crystal	space group	case	theory	remark	result	experiment
VTi2N3	P21/m	-	DFT (PBEsol)	-	volume per atom 9.0 Å^3/atom	-
Ag2ZnSnS3Te	P1	Bi substituting for Te, 1 in 5	r2SCAN meta-GGA	-	net spin magnetisation per cell 1 Bohr magnetons; largest atomic spin magnetic moment 0.267 Bohr magnetons	-
Al3Ga5N5P3	P3m1	-	DFT-LDA	-	average DOS within approximately ±0.4 eV of the Fermi level 0.065 states/eV per atom	-
Hg2As3Br	C2/c	-	r2SCAN meta-GGA	-	lattice parameter a 8.183 Å; lattice parameter b 9.374 Å; cell parameter along the c axis 8.262 Å	a = 8.091, b = 9.3, c = 8.108 Å (on the paper's own axes)
Ir5InGa4	P4/mmm	(110) surface, 6.3 Å film	DFT (PBEsol)	-	average DOS within approximately ±0.2 eV of the Fermi level 0.592 states/eV per atom	-
Y4SbBi3	P2/c	-	r2SCAN meta-GGA	-	lattice parameter a 7.708 Å; lattice parameter b 8.903 Å; cell parameter along the c axis 7.708 Å; cell angle beta (conventional cell) 109.4 degrees	-
Cr8WNb3	P3m1	-	HSE06 hybrid DFT	-	average DOS within approximately ±0.4 eV of the Fermi level 0.701 states/eV per atom	-
chalcopyrite CdSnAs2	I-42d	Co substituting for Cd, 1 in 8	HSE06 hybrid DFT	doubtful: it includes the strain energy of another functional's geometry	substitutional energy 2.21 eV	-
rock-salt SrO	-	Ta-on-Sr substitution, site fraction 1/16	AM05	doubtful	net spin magnetisation per cell 0.383 Bohr magnetons; largest atomic spin magnetic moment 0.129 Bohr magnetons	-
M'-TaYO4	P2/c	-	HSE06 hybrid DFT	-	strong-absorption onset (α = 10 μm⁻¹) 6.327 eV; R at 589 nm 11.42 %; index of refraction n for 589 nm light 2.021; optical constant k at λ = 589 nm 0.000; index of refraction n for 193 nm light 2.825; optical constant k at λ = 193 nm 0.227	-
Pb2SeS	P4/mmm	Br substituting for S, under +0.75% of biaxial strain in the (001) plane, 25% Br	DFT (PBEsol)	-	lattice parameter a 4.281 Å; cell parameter along the c axis 6.066 Å; mean dopant-site bond length (CN = 6) 3.151 Å; change in average atomic volume 1.178 %	-
PtHf2S2Se4	Cm	-	r2SCAN+D3(BJ)	-	mean separation ⟨d⟩ between selenium and its 3 closest neighbors 2.619 Å	-
NbSrNO2(1 0 0) surface	I4cm	5.5 Å thick film	DFT (PBEsol)	-	valence band maximum below the vacuum level 4.30 eV	-
BiBa2Li8Sb3	Pm	-	DFT (PBEsol)	-	ΔEf -0.77 eV per atom	-
SnPbSe2(1 0 0) surface	P4/nmm	8.5 Å thick film	DFT (PBEsol)	-	valence band maximum below the vacuum level 4.42 eV	-
Cu4Ag	P4/nmm	Co-on-Cu substitution (site 3 of 4), 6.25% Co substitution	r2SCAN meta-GGA	-	average DOS within approximately ±0.4 eV of the Fermi level 0.305 states/eV per atom; spin polarisation near the Fermi level -5.58 %; net spin magnetisation per cell 1.88 Bohr magnetons; largest atomic spin magnetic moment 1.932 Bohr magnetons	-